Simulation summary

When Y4Ir3Au (P4/mmm, tetragonal) (+1% [100] uniaxial strain) is calculated with MACE-MPA-0 (machine-learned potential), the strain energy E_s is 0.445 meV/atom and the uniaxial stress (tension positive) is 0.680 GPa.

We ran DFT-LDA on MgCu2ZnO4 (C2, monoclinic) (remark: doubtful) and found that its net magnetization is 0.00 μB per atom.

We ran r²SCAN on Sb5Ga3N4As4 (R3m, rhombohedral) and found that its mean atomic volume is 22.4 Å³ per atom.

We ran EAM (force field) on Ti2Cu (Fd-3m, cubic) and found that its mean atomic volume is 15.9 Å³ per atom.

We ran MACE-MPA-0 (machine-learned potential) on Nb2AuAl3 (R-3m, rhombohedral) and found that its shear modulus (VRH average) is 85.45 GPa, its isotropic Young's modulus in the Voigt–Reuss–Hill (VRH) scheme is 217.8 GPa, its C11 is 265.2 GPa, its C12 is 82.35 GPa, its C13 is 114.9 GPa and its C33 is 305.0 GPa.

When CTe2 (P4_2/mnm, tetragonal) is calculated with HSE06+D3, the density is 3.666 g/cm³, the average distance from each atom to its closest neighbor is 1.896 Å, the cell length a is 7.080 Å, the unit cell dimension c is 4.830 Å and the mean first-shell distance ⟨R⟩ for the Te site is 1.896 Å.

We ran GFN1-xTB (tight binding) on ZrS (P4/nmm) (+1.5% biaxial strain in the (110) plane) and found that its mean atomic volume is 20.5 Å³ per atom. Experimentally, unstrained ZrS (P4/nmm) has a volume of 19.88 Å³/atom (diffraction).

When Ca3Ga (P4/mmm) is calculated with MS-B86bl, the mean atomic volume is 34.5 Å³ per atom.

When Mg3S2Te (P-3m1) is calculated with HSE, the theoretical VBM–CBM gap is 0.88 eV.

When Cl (Cmce, orthorhombic) (ε = +2.25% along [100], all other strain components zero) is calculated with HSE06+D3 (remark: doubtful), the directionally averaged hole effective mass (harmonic mean) is 7.066 m0.

We ran GGA-PBEsol on PbSnBi2 (I-42d, tetragonal) and found that its mean atomic volume is 42.6 Å³ per atom.

When GdY3Lu4O12 (Pm, monoclinic) is calculated with HSE, the net magnetization is 0.35 μB per atom.

We ran MN15-L on Na2O (P4_2/mnm, tetragonal) and found that its electron effective mass is 0.31 m0.

When Mg2TiPb (P4/mmm, tetragonal) is calculated with MACE-MPA-0 (machine-learned potential), the bulk modulus K is 54 GPa.

We ran GGA-PBEsol on ordered Ge0.5Si3.5C (Imm2, orthorhombic) (P = 1.5 GPa) and found that its cell length a is 3.409 Å, its b-axis lattice constant is 18.45 Å, its unit cell dimension c is 4.876 Å, its density is 3.176 g/cm³, its average distance from each atom to its closest neighbor is 2.081 Å and its minimum first-shell coordination distance d_min of C is 1.929 Å.

We ran r2SCAN+SOC on MnCo (R-3m) (remark: not the ground state; doubtful: it includes the strain energy of another functional's geometry) and found that its E − E(CsCl-type) is 608.5 meV/atom.